Calculated properties

CoAg2Cu2 (Fmmm) was studied in GGA-PBEsol, where its total magnetic moment per atom equals 0.31 μB per atom.
the Ag₂AlBO₄ (100) surface (I4̄, No. 82) (12.0 Å film) was studied in optPBE-vdW (remark: doubtful: it includes the strain energy of another functional's geometry), where its surface formation energy equals 1.46 J/m².
Ba₄AuAg₂ (C2/m, No. 12) was studied in PET-OMAD-S (machine-learned potential), where its lowest optical phonon frequency at Γ (imaginary shown as negative) equals 43.59 1/cm.
the orthorhombic perovskite NaOsO₃ (100) surface (8.0 Å film) was studied in HSE06 hybrid DFT, where its theoretical band gap equals 0.00 eV. When bulk NaOsO3 (Pnma) is measured, the band gap is 0.1 eV (extrapolated to 0 K, by optical conductivity).
A neutral interstitial oxygen atom in Cr₂Ir (Fd3̄m, No. 227) (24-atom cell) was studied in vdW-DF-cx+U, where its mean density of states in a window of roughly ±0.4 eV centred on E_F equals 0.634 states/eV per atom.
Zinc on the aluminum site in Ni₂Cu₃Al₃ (P6̄2m, No. 189) (1 in 9) was studied in r2SCAN meta-GGA, where its substitution energy equals 0.75 eV.
Within r2SCAN+rVV10, a sheet of manganese disulfide (MnS₂) (P6₃mc, No. 186) (4 layers) is found to have a largest local magnetic moment (spin contribution) of 3.161 Bohr magnetons.
Silver on the titanium site in TiCoSi (P6̄2m, No. 189) (1 in 9) was studied in HSE06 hybrid DFT (remark: doubtful: the average over energy may be far from the value at the Fermi level itself, and can even change the other way), where its mean density of states in a window of roughly ±0.4 eV centred on E_F equals 0.351 states/eV per atom.
A neutral interstitial hydrogen atom in SrMgAg₅ (I4̄m2, No. 119) (28-atom cell, from the pure elements) was studied in r2SCAN+SOC (remark: doubtful: it includes the strain energy of another functional's geometry), where its defect formation enthalpy ΔH_f equals 0.21 eV.
Within PBEsol+D3, a neutral vacancy on the phosphorus sublattice (next to 4 Ga) in Ga₇AlN₆P₂ (Pm, No. 6) (32-atom cell, from the pure elements) (remark: doubtful: it includes the strain energy of another functional's geometry) is found to have a defect formation enthalpy ΔH_f of 1.00 eV.
Within HISS, the Ba₂AuN (112̄0) surface (R3m, No. 160) (4.0 Å film) is found to have a theoretical band gap of 1.93 eV.
Within HSE06 hybrid DFT, a (10-10) film of FeCo₄Pt (about 10 Å thick) is found to have a theoretical band gap of 0.00 eV.
Within HSE06 hybrid DFT, chalcopyrite CuGaSe2 (I-42d) is found to have a theoretical widest band gap in the vicinity of the Fermi level of 1.370 eV and a theoretical E_LUMO − E_HOMO of 1.370 eV. In experiments on it, the band gap is 1.7 eV (chalcopyrite, 298 K).
Within N12, silicon on the gallium site in In₂Ga₂AlSb₅ (I4̄m2, No. 119) (1 in 6) (remark: doubtful: it includes the strain energy of another functional's geometry) is found to have a substitution energy of 1.31 eV.
A neutral vacancy on the silicon sublattice (4-fold site) in Zr₃Ni₂Si₄ (C2/m, No. 12) (27-atom cell) was studied in rMS-RPBEl, where its mean density of states in a window of roughly ±0.4 eV centred on E_F equals 0.473 states/eV per atom.
Within DFT-LDA, CrNi₂ (I4/mmm, No. 139) is found to have a mean density of states in a window of roughly ±0.2 eV centred on E_F of 1.058 states/eV per atom and an average v_F of 3.097 10⁵ m/s.
Within MACE-MPA-0 (machine-learned potential), Ru₅Co₄Ni (P4/m, No. 83) is found to have an enthalpy of formation of 0.19 eV/atom.
The (100) surface of CoNi4Cu5 (C2/m) (6.2 Å film) was studied in PBEsol+DMFT, where its max. long-lived d moment (PM state) equals 1.386 Bohr magnetons, its largest instantaneous d-electron local moment equals 1.758 Bohr magnetons and its QP mass enhancement equals 3.291.
Fe4PdNi7 (P-1) was studied in r2SCAN meta-GGA, where its total magnetic moment per atom equals 1.44 μB per atom.
Within HSE06 hybrid DFT, a neutral Rb vacancy in Rb2MnF5 (P4/mmm) (32-atom cell) is found to have a theoretical widest band gap in the vicinity of the Fermi level of 2.878 eV, a theoretical E_LUMO − E_HOMO of 0.000 eV, a total spin magnetic moment of the cell of 1 Bohr magnetons and a largest local magnetic moment (spin contribution) of 3.722 Bohr magnetons.
Within rVV10, La₂SnI₂ (P3̄m1, No. 164) is found to have an arithmetic mean of the Voigt and Reuss shear moduli of 11.65 GPa, a VRH-averaged elastic modulus E of 30.17 GPa, a C11 of 47.88 GPa, a C12 of 18.38 GPa and a C13 of 15.72 GPa.
the NaRuBi₂O₆ (001) surface (P2₁/c, No. 14) (12.0 Å film) was studied in HSE06 hybrid DFT (remark: not the ground state), where its average nearest-neighbor distance equals 2.028 Å, its z_max − z_min of the slab's atomic positions equals 11.59 Å and its closest atom–atom distance equals 1.802 Å.
MoCo₂Al (P4/mmm, No. 123) was studied in rev-vdW-DF2 (remark: doubtful: it includes the strain energy of another functional's geometry), where its enthalpy of formation equals -0.32 eV/atom.
Within r2SCAN+rVV10, Zr5RuCo4 (P4/mmm) (remark: doubtful: it includes the strain energy of another functional's geometry) is found to have an enthalpy of formation of -0.41 eV/atom.
the CuVO₃ (010) surface (Cm, No. 8) (6.3 Å film) was studied in r2SCAN meta-GGA (remark: doubtful: it includes the strain energy of another functional's geometry), where its surface formation energy equals 0.91 J/m².
Tantalum on the calcium site in CaCu₂Zn₃ (P6/mmm, No. 191) (1 in 6) was studied in HSEsol, where its mean density of states in a window of roughly ±0.4 eV centred on E_F equals 0.346 states/eV per atom.
Within DD-r2SCANH, indium on the germanium site (site 2 of 2) in SnGe₂SiSe₈ (P2, No. 3) (1 in 8) (remark: doubtful: the k-mesh, or the interpolation on it, may be too coarse) is found to have a theoretical widest band gap in the vicinity of the Fermi level of 2.231 eV.
VMo2B2 (P4/mbm) was studied in MS-B86bl, where its mean density of states in a window of roughly ±0.2 eV centred on E_F equals 0.460 states/eV per atom.
the ordered Mg₀.₅Hg₀.₅S (010) surface (Cm, No. 8) (6.2 Å film) was studied in sX-LDA, where its theoretical minimum vertical band gap equals 2.500 eV.
Sr₅Ca₃Ni₂S₁₂ (R32, No. 155) was studied in optPBE-vdW, where its electron effective mass m* equals 0.48 mₑ.
Mo₂PtPd₆ (C2/m, No. 12) was studied in PET-OMat-S (machine-learned potential), where its K_0 equals 195 GPa.
In₆AlP₇ (R3m, No. 160) was studied in PET-MAD-S 1.6 (machine-learned potential), where its enthalpy of formation equals -0.41 eV/atom.